| compound | symmetry | case | theory | remark | result | observed |
|---|---|---|---|---|---|---|
| Ba2Fe6O11 | P321 | - | r2SCAN+U | - | net magnetization μ₀M with unconstrained spin directions 0.00 T; net magnetic moment per magnetic atom with unconstrained spin directions 0.00 Bohr magnetons | - |
| Ti2Si | I4/mcm | - | r2SCAN | - | formation energy -0.71 eV/atom | - |
| Fe2As | Amm2 | - | r2SCAN | - | volume per atom 13.3 A^3/atom | Fe2As (P4/nmm): volume = 13.10 Å³/atom (diffraction) |
| TcAg2Zn | P-3m1 | - | r2SCAN | the magnetic order is undecided | maximum magnetic moment on an individual atom 0.20 Bohr magnetons; spontaneous magnetization 0.02 T; Fermi-level spin polarization magnitude 6 %; magnetic energy difference ΔE = E_other − EFM (lowest-energy other order) 1 meV per magnetic atom | - |
| Bi2RuO5 | P-1 | - | r2SCAN+rVV10 | - | mass per unit volume 8.61 g/cm³; energy relative to competing phases 50 meV atom⁻¹; E_coh 4.51 eV/atom | - |
| PdNbO4 | Pc | - | r2SCAN | - | volume per atom 11.5 A^3/atom | - |
| PdIn2GeTe5 | P1 | - | r2SCAN+rVV10 | - | volume per atom 30.0 A^3/atom | - |
| CaScSbS | P4/nmm | - | r2SCAN | - | magnetization M 0.00 μB per atom | - |
| SrZr2O5 | Fddd | - | r2SCAN | - | theoretical E_gap 4.29 eV | - |
| Ta4B3 | Cmcm | - | PET-MAD, harmonic, on a structure that the potential relaxed and DFT didn't | - | lowest zone-center optical phonon frequency (MLIP, imaginary shown as negative) 116 cm⁻¹; highest Γ-point phonon frequency without LO-TO splitting (machine-learning potential) 662 cm⁻¹; MLIP-predicted frequency of the softest cell-doubling mode (negative for an unstable mode) 65 cm⁻¹; frequency of the most unstable phonon mode with a machine-learned interatomic potential (negative, or 0 if all modes are stable) 0 cm⁻¹; upper limit of the phonon spectrum predicted by an ML potential 679 cm⁻¹; average phonon frequency from a machine-learning interatomic potential 333 cm⁻¹ | - |
| Co6IrPd | Fm-3m | - | r2SCAN | - | magnetization M 1.65 μB per atom | - |
| BaVSi2O6 | I4/m | - | r2SCAN+U | - | theoretical E_gap 2.00 eV | - |
| Y2Fe8Os3Be6 | R-3m | - | r2SCAN | - | mass per unit volume 8.28 g/cm³; energy relative to competing phases 136 meV atom⁻¹; E_coh 4.95 eV/atom; D(EF) 0.56 per eV per atom | - |
| Ba2PtSiO6 | P21 | - | r2SCAN | - | mass per unit volume 5.62 g/cm³; energy relative to competing phases 121 meV atom⁻¹; E_coh 5.52 eV/atom | - |
| Fe2Al2Ge | I4/mmm | - | r2SCAN | - | rigidity modulus 65 GPa; elastic modulus 164 GPa | - |
| K2Na3B3 | P4/mmm | - | r2SCAN | - | formation energy 0.01 eV/atom | - |
| Mn3Ti2TcO9 | P3c1 | (01-12)-oriented surface | r2SCAN+U | - | surface energy per unit area 1.31 J/m^2 | - |
| Ti3Ta2Fe10Sn5 | I4/mmm | - | r2SCAN | - | mass per unit volume 9.48 g/cm³; energy relative to competing phases 57 meV atom⁻¹; E_coh 4.73 eV/atom; D(EF) 0.49 per eV per atom | - |
| WBO4 | I4_1/amd | - | r2SCAN | - | formation energy -2.26 eV/atom | - |
| Ti4VO5 | C2/m | - | r2SCAN | - | volume per atom 10.6 A^3/atom | - |
| NiGe35Si4 | I-4 | double counting: fixed, bands: pbesol, kelvin: 600 | PBEsol+DMFT at 600 K with a fixed double counting | - | minimum of the magnetic-ion character at the VBM and at the CBM (DMFT, 0 if gapless or if the gap is set by a wide band) 0.00 % | - |
| Rh3O5(OH) | Pmn2_1 | - | r2SCAN | - | volume per atom 9.5 A^3/atom | - |
| PrZn3MnN4 | P-1 | - | r2SCAN | - | formation energy -0.47 eV/atom | - |
| Bi2HgSe4 | R-3m | - | r2SCAN+D4 | - | volume per atom 27.6 A^3/atom | - |
| β-lithium gallate | - | - | r2SCANh | - | volume per atom 10.6 A^3/atom | volume = 10.75 Å³/atom (diffraction) |
| Cs2Ag2CdAs2 | C2/m | - | r2SCAN+rVV10 | - | theoretical E_gap 1.80 eV | - |
| Bi3Sb5Te3Se9 | P21/m | - | r2SCAN+rVV10 | - | formation energy -0.29 eV/atom | - |
| ZrVTe4 | P2/m | - | r2SCAN+rVV10 | - | mass per unit volume 6.30 g/cm³; energy relative to competing phases 27 meV atom⁻¹; E_coh 4.26 eV/atom; D(EF) 0.13 per eV per atom | - |
| aluminum orthoborate (AlBO3) | C2/c | - | r2SCAN | - | mass per unit volume 3.55 g/cm³; E_coh 6.56 eV/atom | - |
| Ag2In2Te3S | C2 | - | HSE06 | - | theoretical Eg (direct) 1.06 eV | - |
| delafossite CuCoO2 | - | (11-20)-oriented surface, without spin polarization | r2SCAN | - | surface energy per unit area 1.77 J/m^2 | - |
| Zn2TeS | Pmn2_1 | - | r2SCAN+rVV10 | - | formation energy -0.71 eV/atom | - |